First-principles data

Task: estimate the PBE+D3(BJ) result for a substitutional Cl impurity at the Se site (next to 3 Nb) in trigonal WNbS$_{2}$Se$_{2}$ (space group #156) (doped with 25% chlorine).
Answer: unit-cell parameter a 3.259 angstrom, c-axis length 12.38 angstrom, ⟨d⟩ from the doped site to its 3 NNs 2.519 angstrom and change in cell volume per atom -1.381 %

Q: What does PBEsol give for VW2CN2 (space group Amm2)?
A: The unit-cell parameter a is 2.780 angstrom, the cell parameter along the b axis is 2.842 angstrom, the c-axis length is 14.66 angstrom, the crystallographic density D$_{x}$ is 13.15 g/cm3, the average nearest-neighbor distance is 2.133 angstrom and the smallest interatomic separation is 2.113 angstrom.

Q: What does PBE give for a substitutional Sn impurity at the Ga site in tetragonal GaInCdSe$_{4}$ (space group #82) (1 out of 5)?
A: The unit-cell parameter a is 5.899 angstrom, the c-axis length is 11.68 angstrom, the ⟨d⟩ from the doped site to its 4 NNs is 2.716 angstrom and the change in cell volume per atom is 2.331 %.

Q: What does PBEsol give for Cu substituting for Ni in LuNi2B2C (space group I4/mmm) (10% Cu)?
A: The unit-cell parameter a is 3.433 angstrom, the c-axis length is 10.52 angstrom, the ⟨d⟩ from the doped site to its 4 NNs is 2.129 angstrom and the change in cell volume per atom is 0.608 %.

Q: What does PBE give for hexagonal EuGe$_{2}$ (space group #191)?
A: The unit-cell parameter a is 4.417 angstrom, the c-axis length is 4.195 angstrom, the crystallographic density D$_{x}$ is 6.965 g/cm3, the average nearest-neighbor distance is 2.801 angstrom and the smallest interatomic separation is 2.550 angstrom.
When EuGe2 (hexagonal, EuGe2 type, P-3m1) is measured, the density is 6.67 g/cm³ (pycnometry).

Q: What does PBEsol give for C substituting for As (site 2 of 6) in InAl3Ga2As6 (space group P3m1) (4.17% C)?
A: The unit-cell parameter a is 4.020 angstrom, the c-axis length is 19.89 angstrom, the ⟨d⟩ from the doped site to its 4 NNs is 2.141 angstrom and the change in cell volume per atom is -2.433 %.

Task: estimate the PBEsol result for a substitutional Co impurity at the Ni site in half-Heusler NiScSb (space group #216) (1 out of 16).
Answer: unit-cell parameter a 6.031 angstrom, ⟨d⟩ from the doped site to its 8 NNs 2.588 angstrom and change in cell volume per atom -0.006 %

Q: What does r²SCAN give for a substitutional Ge impurity at the B site (site 4 of 4) in monoclinic B$_{6}$P$_{5}$N (space group #8) (1 out of 24)?
A: The unit-cell parameter a is 5.439 angstrom, the cell parameter along the b axis is 9.378 angstrom, the c-axis length is 5.401 angstrom, the average nearest-neighbor distance at the doped site is 2.018 angstrom and the change in cell volume per atom is 2.442 %.

Q: What does PBE+D3(BJ) give for rhombohedral NbSSe (space group #160)?
A: The unit-cell parameter a is 3.359 angstrom, the c-axis length is 18.12 angstrom, the crystallographic density D$_{x}$ is 5.737 g/cm3, the average nearest-neighbor distance is 2.506 angstrom and the mean interlayer d-spacing is 6.040 angstrom.

Q: What does r²SCAN give for monoclinic GaSc$_{2}$Y$_{3}$N$_{6}$ (space group #10)?
A: The unit-cell parameter a is 5.810 angstrom, the cell parameter along the b axis is 3.300 angstrom, the c-axis length is 8.146 angstrom, the crystallographic density D$_{x}$ is 5.428 g/cm3, the average nearest-neighbor distance is 2.249 angstrom and the avg. distance from Ga to its 6 NNs is 2.358 angstrom.

Task: estimate the PBE result for Zn substituting for Al (site 2 of 2) in ScGaAl2S6 (space group R3) (1 in 6).
Answer: unit-cell parameter a 6.257 angstrom, c-axis length 16.76 angstrom, ⟨d⟩ from the doped site to its 6 NNs 2.529 angstrom and change in cell volume per atom 0.588 %

Task: estimate the PBEsol result for Ba2Bi2O2Se3 (space group C2/m).
Answer: unit-cell parameter a 13.93 angstrom, cell parameter along the b axis 4.170 angstrom and c-axis length 9.761 angstrom

Task: estimate the r2SCAN+rVV10 result for brucite (H$_{2}$MgO$_{2}$).
Answer: unit-cell parameter a 3.134 angstrom and c-axis length 4.611 angstrom
Measurements on H2MgO2 (P-3m1) find a = 3.12, c = 4.73 Å (CdI2 type (C6)).

Q: What does PBEsol give for trigonal CuAl$_{2}$ (space group #164)?
A: The unit-cell parameter a is 2.848 angstrom, the c-axis length is 6.167 angstrom, the crystallographic density D$_{x}$ is 4.505 g/cm3, the average nearest-neighbor distance is 2.549 angstrom and the smallest interatomic separation is 2.549 angstrom.
In experiments on CuAl2 (C16, I4/mcm), the density is 4.357 g/cm³.

Q: What does PBE give for tetragonal Ti$_{2}$SrBaO$_{6}$ (space group #123)?
A: The unit-cell parameter a is 5.643 angstrom, the c-axis length is 3.984 angstrom, the crystallographic density D$_{x}$ is 5.455 g/cm3, the average nearest-neighbor distance is 2.157 angstrom and the avg. distance from Sr to its 12 NNs is 2.805 angstrom.

Q: What does PBE give for orthorhombic PbAu$_{2}$P$_{2}$ (space group #63)?
A: The unit-cell parameter a is 3.317 angstrom, the cell parameter along the b axis is 11.53 angstrom, the c-axis length is 11.33 angstrom, the crystallographic density D$_{x}$ is 10.16 g/cm3, the average nearest-neighbor distance is 2.424 angstrom and the smallest interatomic separation is 2.234 angstrom.
In the lab, PbAu2P2 (Cmcm) shows a = 3.236, b = 11.371, c = 11.218 Å (X-ray diffraction, on the paper's own axes).

Q: What does LDA give for rhombohedral AlGaO$_{3}$ (space group #148)?
A: The unit-cell parameter a is 4.847 angstrom, the c-axis length is 13.14 angstrom, the crystallographic density D$_{x}$ is 5.392 g/cm3, the average nearest-neighbor distance is 1.869 angstrom and the avg. distance from Ga to its 6 NNs is 1.990 angstrom.

Q: What does r²SCAN give for BaPbO3 (space group Imma)?
A: The unit-cell parameter a is 6.053 angstrom, the cell parameter along the b axis is 8.546 angstrom, the c-axis length is 6.128 angstrom, the crystallographic density D$_{x}$ is 8.225 g/cm3 and the average nearest-neighbor distance is 2.278 angstrom.
As measured, it has a = 6.007, b = 8.476, c = 6.063 Å (diffraction, on the paper's own axes). As measured, BaPbO3 (perovskite type) has a density of 8.352 g/cm³ (X-ray cell volume).

Task: estimate the PBEsol result for a (101) film of CuO (about 8 Å thick).
Answer: unit-cell parameter a 2.897 angstrom, cell parameter along the b axis 5.866 angstrom, average nearest-neighbor distance 1.856 angstrom and thickness between the outermost atoms 6.057 angstrom

Task: estimate the PBE result for Ba3C (space group P63/mcm).
Answer: unit-cell parameter a 7.779 angstrom and c-axis length 7.370 angstrom

Q: What does PBEsol give for Cd substituting for In (site 3 of 3) in In3Ga3PAs5 (space group R3) (1 in 12)?
A: The unit-cell parameter a is 7.098 angstrom, the c-axis length is 20.46 angstrom, the ⟨d⟩ from the doped site to its 4 NNs is 2.568 angstrom and the change in cell volume per atom is -0.530 %.

Q: What does r²SCAN give for MoCo2B4 (space group Immm)?
A: The unit-cell parameter a is 3.013 angstrom, the cell parameter along the b axis is 3.045 angstrom, the c-axis length is 12.37 angstrom, the crystallographic density D$_{x}$ is 7.526 g/cm3, the average nearest-neighbor distance is 1.926 angstrom and the smallest interatomic separation is 1.784 angstrom.
Experimentally, MoCo2B4 (Immm) has a = 3.018, b = 3.079, c = 12.57 Å (diffraction, on the paper's own axes).

Q: What does PBEsol give for rock-salt SnSe (space group Fm-3m)?
A: The unit-cell parameter a is 5.947 angstrom, the crystallographic density D$_{x}$ is 6.242 g/cm3, the average nearest-neighbor distance is 2.974 angstrom and the smallest interatomic separation is 2.974 angstrom.
As measured, it has a = 6.023 Å (NaCl type). As measured, SnSe (Pnma) has a density of 6.18 g/cm³ (theoretical (fully dense) density).

Task: estimate the PBEsol result for Fe substituting for Sn in cubic BaSnO3 (space group Pm-3m) (14.3% Fe).
Answer: unit-cell parameter a 4.109 angstrom, ⟨d⟩ from the doped site to its 6 NNs 1.980 angstrom and change in cell volume per atom -1.902 %

Task: estimate the LDA result for rhombohedral AlScN$_{2}$ (space group #166).
Answer: unit-cell parameter a 3.011 angstrom, c-axis length 14.59 angstrom, crystallographic density D$_{x}$ 4.348 g/cm3, average nearest-neighbor distance 2.096 angstrom and smallest interatomic separation 2.068 angstrom

Q: What does PBEsol give for TiSiC2 (space group P63mc)?
A: The unit-cell parameter a is 3.222 angstrom and the c-axis length is 10.27 angstrom.

Q: What does PBE+D3(BJ) give for rhombohedral GaTlGe$_{2}$Te$_{2}$ (space group #160)?
A: The unit-cell parameter a is 4.161 angstrom and the c-axis length is 35.37 angstrom.

Task: estimate the LDA result for AgLiS (space group Cmcm).
Answer: unit-cell parameter a 4.544 angstrom, cell parameter along the b axis 6.418 angstrom, c-axis length 7.110 angstrom, crystallographic density D$_{x}$ 4.704 g/cm3, average nearest-neighbor distance 2.369 angstrom and smallest interatomic separation 2.351 angstrom

Task: estimate the PBE+D3(BJ) result for alpha-Sb$_{2}$Te$_{3}$.
Answer: unit-cell parameter a 4.279 angstrom and c-axis length 30.08 angstrom
Experiment gives it a = 4.25, c = 30.4 Å (tetradymite type, hexagonal axes).

Q: What does r2SCAN+D3(BJ) give for CdIn2SnO6 (space group P-3m1)?
A: The unit-cell parameter a is 3.560 angstrom and the c-axis length is 12.15 angstrom.

Task: estimate the PBEsol result for CsCl-type CoSi (space group #221).
Answer: unit-cell parameter a 2.753 angstrom, crystallographic density D$_{x}$ 6.927 g/cm3, average nearest-neighbor distance 2.384 angstrom and avg. distance from Si to its 8 NNs 2.384 angstrom
As measured, CoSi (FeSi type, P213) has a density of 6.571 g/cm³ (X-ray).

Q: What does PBEsol give for monoclinic Al$_{6}$NbTa (space group #12)?
A: The unit-cell parameter a is 9.353 angstrom, the cell parameter along the b axis is 3.826 angstrom, the c-axis length is 7.652 angstrom, the crystallographic density D$_{x}$ is 5.791 g/cm3, the average nearest-neighbor distance is 2.704 angstrom and the ∠(a, c) of the conventional cell is 114.1 degrees.